Al2NP (space group R3m, rhombohedral) was studied in DFT (PBEsol) (remark: without LO-TO splitting), where its highest zone-center phonon frequency equals 641 cm-1.

CaF2-type nickel disilicide was studied in GFN1-xTB (tight binding), where its elastic constant C11 equals 95.05 GPa, its elastic constant C12 equals 97.96 GPa and its elastic constant C44 equals 17.66 GPa.

ordered Ge2.5Sn0.5N4 (space group Pm, monoclinic) was studied in DFT (PBE) (remark: doubtful), where its hole mass (harmonic mean over directions) equals 5.606 m_e.

Within DFT (PBE), a sheet of PdTaNbS6 (uniaxial Δa/a_0 = +6%, with a the shortest lattice vector) is found to have a transverse strain in the plane of -0.809 %.

Within PET-OMat-S (machine-learned potential), Li4NiPdAs4 (space group C2/m, monoclinic) is found to have a lowest optical phonon at the zone centre (negative if imaginary) of 75.39 cm⁻¹.

Pb5SSe4 (space group I4/mmm) was studied in GFN1-xTB (tight binding), where its volume equals 25 Å³/atom.

Within LAK, MoTaC2 (space group P-3m1, trigonal) is found to have a calculated band gap of 0.0 eV.

Within revPBE, CaFeO2 (space group P4/mmm) is found to have a density of states within about 0.2 eV of the Fermi level of 0.449 states/eV per atom, a mean Fermi velocity of 3.731 10⁵ m/s, a spin polarisation near the Fermi level of -58.11 % and a largest spin moment on one atom of 2.514 μB.

Within DFT (PBE), WV3O8 (space group Pmmm, orthorhombic) (remark: doubtful) is found to have a largest spin moment on one atom of 1.553 μB.

CaLaAlO4 (space group I4mm) (+1% biaxial strain in the (110) plane) was studied in MACE-MPA-0 (machine-learned potential), where its volume equals 12 Å³/atom.

Within PET-MAD-S 1.6 (machine-learned potential), Na2InAlCl6 (space group P4/mmm, tetragonal) is found to have a formation energy of -1.4 eV/atom.

Within PBE+D3(BJ), 1T-NbSe2 (space group P-3m1) (-0.5% biaxial strain in the (0001) plane) is found to have a volume of 21 Å³/atom. When unstrained NbSe2 (P-6m2) is measured, the volume is 22.24 Å³/atom (diffraction).

LuIn2AlO6 (space group R3) was studied in r2SCAN meta-GGA, where its calculated smallest direct gap equals 3.251 eV.

Within DFT (PBEsol), TaAg (space group P4/nmm) (on the lattice of ZrAg) is found to have a density of states within about 0.2 eV of the Fermi level of 0.875 states/eV per atom and a mean Fermi velocity of 3.973 10⁵ m/s.

Within HSE03, wurtzite magnesium telluride (space group P6_3mc, hexagonal) ((11-20) biaxial strain, ε = -2%) is found to have a calculated band gap of 3.1 eV. Experimentally, unstrained MgTe (β, wurtzite, P63mc) has a band gap of 3.49 eV (direct).

MgCd4O5 (space group I-4m2) was studied in r2SCAN meta-GGA, where its hole mass (harmonic mean over directions) equals 0.368 m_e.

Within DFT (PBE), Dy3CoGaSe7 (space group P6_3, hexagonal) is found to have a formation energy of -1.6 eV/atom.

Within DFT-LDA, MgAu4Sn (space group F-43m, cubic) is found to have a density of states within about 0.2 eV of the Fermi level of 0.398 states/eV per atom.

Within DFT (PBE), Ni2AlFe (space group P4/mmm) (+1.5% uniaxial strain along [001]) is found to have a net magnetic moment of 0.8 μB/atom.

Within GW (G0W0@PBE), KYOS (space group Pmm2) is found to have a calculated smallest direct gap of 3.232 eV.

chalcopyrite magnesium silicon nitride (space group I-42d, tetragonal) (+3% [110] uniaxial strain) was studied in DFT (PBE), where its volume equals 11 Å³/atom.

Within DFT (PBE), Co8Si3Ge (space group Pm) (+1% biaxial strain in the (001) plane) is found to have a net magnetic moment of 0.3 μB/atom.

LiNbO3-type zinc metagermanate (space group R3c, rhombohedral) was studied in WC, where its calculated band gap equals 1.6 eV.

Within PBE+D3(BJ), cassiterite (tin(IV) oxide) (shear strain of +1.5% between the [100] and [001] directions) is found to have an energy relative to the unstrained cell of 0.689 meV/atom and a shear stress of 1.145 GPa.

Cs2PdI6 (space group Fm-3m) (+2% uniaxial strain along [110], other dimensions held) was studied in DFT (PBEsol) (remark: without LO-TO splitting), where its highest zone-center phonon frequency equals 200 cm-1.

Within r2SCAN meta-GGA, PtAg (space group Pm) (on the lattice of AuAg) is found to have a density of states within about 0.2 eV of the Fermi level of 0.585 states/eV per atom.

Within LAK, ZrSi2N4 (space group I-42d, tetragonal) (remark: doubtful: it includes the strain energy of another functional's geometry) is found to have a formation energy of -1.3 eV/atom.

Within rev-vdW-DF2, HfPtSe4 (space group P2_1/m, monoclinic) is found to have a formation energy of -0.8 eV/atom.

Zr4As5P3 (space group Pm) was studied in PET-OMAD-S (machine-learned potential), where its volume equals 18 Å³/atom.

CuBiH4 (space group Cmmm, orthorhombic) was studied in DFT-LDA, where its volume equals 11 Å³/atom.

SrPbTi2O6 (space group P4/mmm, tetragonal) was studied in DFT (PBEsol) (remark: doubtful), where its hole mass (harmonic mean over directions) equals 1.374 m_e.

Cd3ZnSe4 (space group P3m1) was studied in PBE+D3(BJ), where its hole mass (harmonic mean over directions) equals 0.202 m_e.